DFT results

- ordered Sb2Se0.5Te2.5 (No. 10), two-dimensional (2D) nanosheet, 3 layers thick: r2SCAN+D3(BJ) hole effective mass (harmonic mean over directions) 0.939 m_0
- Ti2CN (No. 166), N_C[0] defect, periodic cell with 28 atoms: GGA-PBE average outward breathing displacement of the defect's nearest neighbours 0.009 angstrom, maximum host-atom displacement 0.013 angstrom
- Mg3CuO4 (Pm-3m), Au substituting for Mg, 1 in 12: GGA-PBEsol density of states N(E) averaged over approximately EF ± 0.4 eV 0.318 states/eV per atom
- rutile GeO2: HSE06@PBE computed minimum vertical band gap 3.316 eV [experiment: band gap 4.6 eV (rutile, single crystal, spectroscopic ellipsometry)]
- Mg4AlSb (No. 166), Vac_Mg[0] defect (10-fold site), vs. pure elements, 24 atoms/cell: GGA-PBEsol (remark: doubtful) E_form 1.15 eV
- LaNiZn (P31m), Cu substituting for Ni (6-fold site), 1 in 9: AM05 (remark: doubtful: it includes the strain energy of another functional's geometry) substitution energy E_sub 0.25 eV
- ordered Hf0.25Ti0.75N (No. 123): GGA-PBE density of states N(E) averaged over approximately EF ± 0.2 eV 0.424 states/eV per atom
- ilmenite-type CdTiO3(10-11), thickness t = 4.3 Å: PET-OMat-S (machine-learned potential) surface formation energy 0.83 J m-2
- brookite (TiO2), (010) slab, thickness t = 9.3 Å: HSE ionization energy 8.96 eV [experiment: TiO2 (phase not stated): ionisation energy 7.3 eV]
- ordered W0.5Mo0.5(100) (No. 65), thickness t = 6.4 Å: GGA-PBE surface formation energy 3.61 J m-2
- Ga3PAs2 (No. 156), P_Ga[0] defect (site 3 of 6), periodic cell with 36 atoms: GGA-PBE net μ_spin per cell 0.019 Bohr magnetons, maximum local spin moment 0.003 Bohr magnetons
- LiAlO2 (P41212), neutral O vacancy, 32-atom cell, from the pure elements: GGA-PBE (remark: doubtful: it includes the strain energy of another functional's geometry) E_form 6.10 eV
- Ge5C (I-4m2), Al substituting for C, 1 in 5: r²SCAN lattice parameter along the a axis 3.810 angstrom, cell parameter along the c axis 16.20 angstrom, average distance from the dopant site to its 4 nearest neighbors 2.529 angstrom, volumetric strain based on volume per atom 3.765 %
- CrNb3S6 (P6322), neutral S vacancy, 40-atom cell, from the pure elements: SevenNet-l3i5 (machine-learned potential) E_form 2.85 eV
- C11b MoSi2(001), thickness t = 7.9 Å: GGA-PBE vacuum work function 4.47 eV [experiment: MoSi2 (I4/mmm): work function 4.5 eV (approximate mid-value of reported values)]
- chalcopyrite AgInSe2, In_i[0] defect, vs. pure elements, 32 atoms/cell: LDA (remark: doubtful: it includes the strain energy of another functional's geometry) E_form 1.15 eV
- Hf2SSe2Te (No. 156), I_Te defect, 1/4 substitution: r2SCAN+D3(BJ) lattice parameter along the a axis 3.761 angstrom, cell parameter along the c axis 12.61 angstrom, average distance from the dopant site to its 3 nearest neighbors 2.934 angstrom, volumetric strain based on volume per atom -0.264 %
- IrPtGeSi (No. 26): optB86b-vdW (remark: doubtful: it includes the strain energy of another functional's geometry) formation energy from the elements -0.53 eV/atom
- Li (Im-3m): GGA-PBEsol lattice parameter along the a axis 3.444 angstrom, crystallographic density Dx 0.564 g/cm^3, avg. NN distance rNN 2.983 angstrom, mean interatomic distance between lithium and its 8 nearest neighbouring atoms 2.983 angstrom [experiment: a = 3.491 Å (bcc, 0 K), density 0.53 g/cm³ (bcc, 293 K)]
- Na4H3F(110) (No. 123), thickness t = 4.8 Å: HSE06@PBE CBM depth below vacuum 0.88 eV
- CsBaI3 (No. 62): GGA-PBEsol (remark: doubtful: a label or description may not fit the structure that was computed) hole effective mass (harmonic mean over directions) 1.013 m_0
- YSc2In2N5 (No. 44): GGA-PBE computed band-gap energy 1.26 eV
- Na2CdSnS4(001) (No. 121), thickness t = 6.6 Å: HSE06@PBE computed minimum vertical band gap 1.451 eV
- LaSbTe (P4/nmm), neutral Sb vacancy, 24-atom cell: r²SCAN average outward breathing displacement of the defect's nearest neighbours -0.003 angstrom, maximum host-atom displacement 0.053 angstrom